| compound | space group | system | method | result | measured |
|---|---|---|---|---|---|
| strontium gallium iridium oxide (Sr2GaIrO6) | C2/m | - | DFT-r2SCAN | volume 12 Å³/atom | - |
| YSc(PO4)2 | I-4m2 | - | DFT-r2SCAN | energy of formation -3.2 eV/atom | - |
| ThFeAl4 | Pmma | - | DFT-r2SCAN | theoretical band gap 0.0 eV | - |
| Fe-Cd compound Fe3Cd2 | R-3m | u: 6.5, double counting: fixed, bands: pbesol, kelvin: 600 | PBEsol+DMFT at 600 K with U = 6.5 eV and a fixed double counting, paramagnetic | paramagnet's gap by DMFT 0.0 eV; paramagnet's largest lasting local moment along one axis by DMFT 1.94 μB; largest instantaneous local moment along one axis by DMFT 2.41 μB | - |
| titanium niobium indium nitride (Ti3NbIn2N2) | P3m1 | - | DFT-r2SCAN | density 7.04 g/cm³; energy above competing phases 36 meV/atom; cohesive energy 5.45 eV/atom; states at Fermi level 0.54 per eV per atom | - |
| LiSiBO4 | I-4 | compare: elements | RPBE | volume in RPBE 10.02 Å³ per atom; formation energy in RPBE -2.412 eV per atom | volume = 9.29 Å³/atom (diffraction) |
| Na2SiP2 | Ibam | (010) surface | r²SCAN+rVV10 | ionization energy 3.5 eV | - |
| Sr2YCu2GaO7 | Ima2 | double counting: fixed, bands: pbesol, kelvin: 600 | PBEsol+DMFT at 600 K with a fixed double counting | magnetic ions' share of the states at the poorer edge of the gap by DMFT, taken as 0 if there is no gap or a wide band sets it 0.00 % | - |
| barium aluminum chromium fluoride (Ba2AlCr2F11) | P32 | - | r²SCAN+U | bulk modulus 58 GPa | - |
| iron aluminum fluoride (FeAlF5) | Immm | - | r²SCAN+U | net moment 0.0 μB/atom | - |
| NaGaSe2 | I4/mcm | (110) surface | r²SCAN+rVV10 | surface energy 0.3 J/m2 | - |
| YCu2P2 | P-3m1 | - | DFT-r2SCAN | net moment 0.0 μB/atom | - |
| C18H10O3NSF5 | P21 | (10-2) surface | r²SCAN+rVV10 | surface energy 0.1 J/m2 | - |
| AgInTe2 | I-42d | - | G0W0 with spin-orbit coupling | theoretical band gap 0.8 eV | band gap = 0.95 eV (photoconductivity) |
| wurtz-stannite Cu2CdSiSe4 | - | - | DFT-r2SCAN | volume 22 Å³/atom | - |
| CsSbO2 | C2/c | (010)-oriented surface | DFT-r2SCAN | surface energy 0.1 J/m2 | - |
| europium cadmium oxide (Eu3CdO) | Pm-3m | - | DFT-HSE06 | bulk modulus in HSE06 40 GPa; shear modulus in HSE06 24 GPa; Young's modulus in HSE06 61 GPa | - |
| Li3V2Sb4 | P63/mmc | u: 4.9, double counting: fixed, bands: pbesol, kelvin: 600 | PBEsol+DMFT at 600 K with U = 4.9 eV and a fixed double counting, paramagnetic | paramagnet's gap by DMFT 0.0 eV; mass enhancement by DMFT 1.90; electronic heat capacity coefficient γ by DMFT, per formula unit 24.3 mJ/(mol K²); paramagnet's largest lasting local moment along one axis by DMFT 1.04 μB; largest instantaneous local moment along one axis by DMFT 2.198 μB | - |
| SrB4S7 | Pmn21 | (010)-oriented surface | DFT-r2SCAN | ionization energy 5.2 eV | - |
| kotoite (Mg3(BO3)2) | - | - | DFT-r2SCAN | bulk modulus 136 GPa | - |
| Hf2Ni3Al5 | Cmc21 | - | DFT-r2SCAN | net moment 0.0 μB/atom | - |
| Mn-Al compound MnAl3 | Cmcm | double counting: fixed, bands: pbesol, kelvin: 600 | PBEsol+DMFT at 600 K with a fixed double counting | magnetic ions' share of the states at the poorer edge of the gap by DMFT, taken as 0 if there is no gap or a wide band sets it 0.00 % | - |
| LaRhPt3B | P6/mmm | - | DFT-r2SCAN | energy of formation -0.8 eV/atom | - |
| lanthanum iron oxide (La3FeO6) | Cmc21 | - | r²SCAN+U | net moment 0.5 μB/atom | - |
| Sb10Se3 | R-3m | - | r²SCAN+rVV10 | density 6.31 g/cm³; energy above competing phases 18 meV/atom; cohesive energy 2.87 eV/atom; states at Fermi level 0.08 per eV per atom | - |
| ordered AuI1.5Cl0.5 | P-1 | (011)-oriented surface | r²SCAN+rVV10 | ionization energy 6.0 eV | - |
| Fe2TcGa | I4/mmm | (110) surface | DFT-r2SCAN | surface energy 2.2 J/m2 | - |
| iron nickel antimonide (FeNiSb4) | P21/c | double counting: fixed, bands: r2scan, kelvin: 600 | r²SCAN+DMFT at 600 K with a fixed double counting, paramagnetic | paramagnet's gap by DMFT 0.0 eV; mass enhancement by DMFT 1.33; electronic heat capacity coefficient γ by DMFT, per formula unit 3.3 mJ/(mol K²); paramagnet's largest lasting local moment along one axis by DMFT 0.32 μB; largest instantaneous local moment along one axis by DMFT 1.70 μB | - |
| magnesium zinc arsenide (Mg2ZnAs2) | P21/m | - | a fit to the RPA's screening (on r²SCAN's bands) | inverse range of the screening 1.19 Å⁻¹ | - |
| platinum sulfide (Pt2S3) | Pmmn | - | rev-vdW-DF2 | density 7.71 g/cm³; energy above competing phases 228 meV/atom; states at Fermi level 0.44 per eV per atom | - |
| YScO3 | Pnma | - | G0W0@r²SCAN, before the exciton | theoretical band gap by G0W0, before the exciton 7.12 eV | - |
| niobium oxide (Nb3O) | R-3c | (10-11)-oriented surface | DFT-r2SCAN | surface energy 2.1 J/m2 | - |